crystal & space group & system & functional & remark & result & observed \\
\hline
Al$_2$In & P$\bar{3}$m1, no. 164 & - & PET-MAD-S 1.6 (machine-learned potential) & - & volume 19.2 Å³ per atom & - \\
Zn$_4$CdSeTe$_4$ & Imm2, no. 44 & - & DFT (PBEsol) & - & calculated band gap 0.99 eV & - \\
TaLaN$_2$O & Fmmm, no. 69 & - & HSE06 hybrid DFT & doubtful & hole mass (harmonic mean over directions) 2.507 m_e & - \\
RhSnS & P21/c & - & MS-PBEl & doubtful: it includes the strain energy of another functional's geometry & formation energy -0.50 eV per atom & - \\
AlGaZn$_4$O$_7$ & P6$_3$/mmc, no. 194 & - & WC & - & calculated band gap 1.13 eV & - \\
Au2Ni3B2 & C2/m & - & PET-OMat-S (machine-learned potential) & - & lowest optical phonon at the zone centre (negative if imaginary) 82.16 cm⁻¹ & - \\
Cd$_2$CuV & P4/mmm, no. 123 & - & PBEsol+SOC & not the ground state & magnetic moment 0.49 μB per atom & - \\
Bi$_4$Li$_2$CaBa & Imma, no. 74 & - & BEEF-vdW & doubtful & density of states within about 0.4 eV of the Fermi level 0.639 states/eV per atom & - \\
LiF$_2$H & R$\bar{3}$m, no. 166 & - & DFT-LDA & - & calculated smallest direct gap 8.112 eV & - \\
Bi2Te3O10 & C2/c & - & SCAN & doubtful: it includes the strain energy of another functional's geometry & formation energy -1.14 eV per atom & - \\
Cs2GeTe2 & Ibam & - & HSE06 hybrid DFT & - & density 4.165 g/cm³; mean distance to the nearest neighbour 3.320 Å; lattice constant a 8.034 Å; lattice constant b 15.54 Å; lattice constant c 7.584 Å; mean distance from the Ge site to its 4 nearest neighbours 2.924 Å & - \\
monoclinic As1 C1 F5 N2 O1 S2 & P2$_{1}$/c & - & DFT-LDA & doubtful: it includes the strain energy of another functional's geometry & formation energy -1.30 eV per atom & - \\
NiPb$_2$F$_6$ & P$\bar{3}$m1, no. 164 & - & DFT (PBEsol) & - & electron effective mass 1.86 electron masses & - \\
PbMg2ZnSe4 & Pm & - & r2SCAN meta-GGA & - & density 4.733 g/cm³; mean distance to the nearest neighbour 2.551 Å; lattice constant a 6.961 Å; lattice constant b 4.185 Å; lattice constant c 7.688 Å; β of the conventional cell 93.58 ° & - \\
SnGa$_2$La$_5$ & I4/mcm, no. 140 & - & r2SCAN meta-GGA & - & density 6.350 g/cm³; mean distance to the nearest neighbour 3.208 Å; lattice constant a 8.564 Å; lattice constant c 13.59 Å; mean distance from the Ga site to its 9 nearest neighbours 3.234 Å & - \\
AlPt$_8$ & I4/mmm, no. 139 & - & DFT (PBEsol) & - & density of states within about 0.2 eV of the Fermi level 0.909 states/eV per atom & - \\
anti-CdCl2-type Cs$_2$O & - & -1.5% biaxial strain in the (0001) plane & DFT (PBEsol) & - & volume 33.4 Å³ per atom & unstrained Cs2O (R-3m): volume 33.10 Å³/atom (diffraction) \\
SnPb$_2$BeTe$_4$ & P2/m, no. 10 & - & MACE-MPA-0 (machine-learned potential) & - & bulk modulus 31 GPa & - \\
Zn$_4$In$_6$Sr & P$\bar{6}$m2, no. 187 & - & r2SCAN+rVV10+SOC & doubtful & density of states within about 0.4 eV of the Fermi level 0.364 states/eV per atom & - \\
Zn$_2$SnCdTe$_4$ & I$\bar{4}$, no. 82 & - & PET-MAD-S 1.6 (machine-learned potential) & - & formation energy -0.39 eV per atom & - \\
Ga$_8$P$_7$As & Fmm2, no. 42 & - & r2SCAN meta-GGA & doubtful & electron effective mass 0.43 electron masses & - \\
CoFeVGe & P4mm, no. 99 & - & WC & - & density of states within about 0.2 eV of the Fermi level 0.890 states/eV per atom; mean Fermi velocity 1.510 10⁵ m/s; spin polarisation near the Fermi level 30.29 %; largest spin moment on one atom 0.942 μB & - \\
GeSn$_3$TeSe$_3$ & Immm, no. 71 & - & SG4 & doubtful: it includes the strain energy of another functional's geometry & formation energy -0.34 eV per atom & - \\
VNb$_{15}$ & Cmmm, no. 65 & - & r2SCAN meta-GGA & - & volume 17.7 Å³ per atom & - \\
Pd$_5$IrSi$_3$ & I$\bar{4}$m2, no. 119 & - & BEEF-vdW & - & formation energy -0.57 eV per atom & - \\
monoclinic Y$_2$O$_3$ & - & +4.5% biaxial strain in the (010) plane & DFT-LDA & - & calculated band gap 3.68 eV & unstrained Y2O3 (Ia-3): band gap 5.6 eV (approximate) \\
Nb$_5$Ge & P$\bar{6}$2m, no. 189 & - & HSE06 hybrid DFT & - & density of states within about 0.2 eV of the Fermi level 0.630 states/eV per atom & - \\
Ru3CoNiAl5 & P4mm & at 8 GPa & MACE-MPA-0 (machine-learned potential) & - & volume 12.5 Å³ per atom & - \\
SrN & C2/m & - & DFT-LDA & - & density of states within about 0.2 eV of the Fermi level 0.528 states/eV per atom & - \\
GeSi$_5$ & P2/c, no. 13 & +3% biaxial strain in the (001) plane & BEEF-vdW & doubtful: the gap is so narrow that the bands may be inverted & electron effective mass 0.31 electron masses & - \\
AlAuV$_2$ & I4/mmm, no. 139 & - & DFT (PBEsol) & - & bulk modulus 185 GPa & - \\
β-SnSe & Cmcm & -1.5% biaxial strain in the (001) plane & HSE06 hybrid DFT & - & calculated band gap 0.42 eV & unstrained SnSe (Pnma): band gap 0.85 eV (300 K, infrared absorption edge) \\